DFT results

r²SCAN gives cubic lanthanum iridium germanide La3Ir4Ge13 (space group Pm-3n) a formation enthalpy of -0.52 eV per atom.
r²SCAN+U+rVV10 predicts that cubic TlMnCl3 has a net magnetic moment μ of 0.00 Bohr magnetons per atom.
PBEsol, harmonic gives hexagonal lutetium gold silicide LuAuSi (space group P-6m2) (element: Au) a one-dimensional root mean square displacement of gold atoms at 298 K (PBEsol) of 0.078 Å.
r²SCAN+rVV10 predicts that BaPb3S4 (space group I4/mmm) has a mh* along the heaviest direction of 0.21 m_0, a vertical energy spacing from the valence band edge to the next band below of 0.35 eV, a minimum CB to CB+1 separation ΔE_min around the CBM of 0.12 eV, a smallest energy separation to the next band among states near the valence band maximum of 0.21 eV and a max(⟨me*⟩, ⟨mh*⟩) of 0.21 m_0.
r²SCAN+rVV10 gives tetragonal thorium bismuth telluride Th3Bi2Te (space group P4/mmm) a volume of 29.6 Å³/atom.
r²SCAN+rVV10 predicts that rhombohedral Cs2ZnGeCl6 (space group R3m) has a formation enthalpy of -1.64 eV per atom.
r²SCAN gives orthorhombic cesium lutetium fluoride Cs2LuF5 (space group Amm2) a high-frequency dielectric constant ε∞ of 2.30, a min. optical phonon freq. (Γ point) of 40 cm-1 and a max. Gamma-point phonon frequency (incl. LO/TO splitting) of 447 cm-1.
r²SCAN gives TlCrSe2 (space group P-3m1) a formation enthalpy of -0.72 eV per atom.
the Bethe-Salpeter equation (on r²SCAN's bands) gives orthorhombic bismuth molybdenum oxide Bi2MoO6 (space group Fmm2) a BSE binding energy of the lowest singlet exciton of 0.360 eV and a singlet–triplet energy gap ΔEST of 23.6 meV.
PBEsol, at 300 K with vibrations gives DyMgCu4 (space group F-43m) an atomic volume at 300 K with phonon contributions (PBEsol) of 15.17 Å³/atom.
HSE gives orthorhombic BiCuSCl2 (space group Cmc21) a volume of 22.6 Å³/atom. Measurements on BiCuSCl2 (Cmcm) find a volume of 21.81 Å³/atom (diffraction).
r²SCAN+D4 gives Cd2SCl2 (space group P3m1) a volume of 24.9 Å³/atom.
r²SCAN gives tetragonal ordered Ba0.25Sr0.75HI (space group P4mm) a formation enthalpy of -1.38 eV per atom.
r²SCANh gives KSeO2F (space group Pc) a volume of 17.4 Å³/atom.
r²SCAN predicts that ThCdGe (space group I4/mmm) has a density of 9.44 g/cm³, an atomization energy per atom of 4.17 eV per atom and a DOS at the Fermi level of 0.501 per eV per atom.
r²SCAN predicts that hexagonal actinium boride AcB6 (space group P6/mmm) has a formation enthalpy of -0.10 eV per atom.